Simulation summary

According to r2SCAN, hexagonal ordered Sn1.5Ge0.5C (P63mc) (-1.5% biaxial strain parallel to (0001)) has a volume of 19.4 Å³/atom. According to PBE, orthorhombic ordered In0.875Ga0.125P0.5As0.5 (Pmm2) has a volume of 27.2 Å³/atom. At the PBEsol level, trigonal Ga2AlP3 (P3m1) (+1.2% biaxial strain parallel to (0001)) shows an energy relative to the unstrained cell of 3.440 meV/atom and a mean in-plane stress, positive in tension of 2.233 GPa. According to r2SCAN, orthorhombic BaSrHfSnO6 (Pmmm) (+1.6% [010] uniaxial strain) (remark: doubtful) has a shortest distance from O to its first shell of neighbours of 2.060 Å. According to SevenNet-0 (machine-learned potential), orthorhombic HfMoN2 (Pmm2) has a lowest optical phonon at the zone centre (negative if imaginary) of 105.6 cm⁻¹. According to PBE, monoclinic TiSiO4 (P2) (+1% biaxial strain parallel to (010)) has a volume of 17.0 Å³/atom. According to PBE+D3(BJ), Hg2SSe (P3m1) (+1.2% biaxial strain in the (0001) plane) has a calculated band gap of 0.00 eV. At the PBEsol level, tetragonal ZrWO5 (I4mm) shows a formation energy of -2.59 eV/atom. According to optB88-vdW, hexagonal WS2 (P63/mmc) (in the WSe2 lattice) (remark: without LO-TO splitting) has a highest zone-center phonon frequency of 393 cm-1. In the lab, unstrained WS2 (P63/mmc) shows a highest zone-centre phonon of 438.3 cm⁻¹ (powder, 300 K, infrared reflectance). According to PBEsol, Al6PN5 (P31m) has a static dielectric constant of 10.9. At the r2SCAN level, InSb3S6 (R3m) shows a mean electron effective mass of 0.23 m_e. According to PBE, rhombohedral NiCuCd3P10 (R3m) has a lattice constant a of 7.467 Å and a lattice constant c of 18.19 Å. At the LDA level, In4GaAlN6 (P3m1) (+1% uniaxial strain along [11-20]) shows a mean electron effective mass of 0.06 m_e. According to LDA, rhombohedral Ge2BiSb3S8 (R3m) has a volume of 22.0 Å³/atom. According to PBE, 4H-SiC (P63mc symmetry prior to optimization) has a calculated smallest direct gap of 3.333 eV. As measured, SiC (cubic, F-43m) has a smallest direct gap of 6.0 eV (300 K). At the LDA level, trigonal VSe2 (P-3m1) (remark: not the ground state) shows a volume of 18.2 Å³/atom. According to PBE, rhombohedral Al2S3 (R-3c) (+3% biaxial (0001) strain at constant perpendicular cell length) has an energy relative to the unstrained cell of 21.73 meV/atom and a mean in-plane stress, positive in tension of 6.264 GPa. According to PET-OMAD-S (machine-learned potential), trigonal Ga2NP (P3m1) (-3.6% biaxial strain parallel to (0001)) has a volume of 14.7 Å³/atom. At the PBEsol level, anduoite (RuAs2) (+2.4% biaxial strain parallel to (001)) (remark: doubtful: the k-points may have missed a band edge, or a crossing of bands) shows a calculated band gap of 0.48 eV. Experiment gives unstrained RuAs2 (Pnnm) a band gap of 0.8 eV (powder, 300 K, optical reflectance). According to PBE, trigonal ordered Mg0.5Zn0.5Se (P3m1) has a lowest optical phonon at the zone centre (negative if imaginary) of 44.86 cm⁻¹. According to r2SCAN, cubic AgBr (F-43m) (+0.5% biaxial strain parallel to (001)) has a mean electron effective mass of 0.24 m_e. Experimentally, unstrained AgBr (Fm-3m) has an electron mass of 0.29 m_e (weighted average over directions). At the PBE+D3(BJ) level, WVS4 (P-6m2) (-1.5% biaxial strain in the (10-10) plane) shows a volume of 16.5 Å³/atom. According to RPBE, tetragonal NiAg2Al3 (P4/mmm) (-1.5% biaxial strain parallel to (001)) has a density of states within about 0.2 eV of the Fermi level of 0.309 states/eV per atom. According to PBEsol, hexagonal Pt3In2 (P63/mmc) (-2.25% [0001] uniaxial strain, lateral dimensions fixed) (remark: doubtful) has a density of states within about 0.4 eV of the Fermi level of 0.199 states/eV per atom.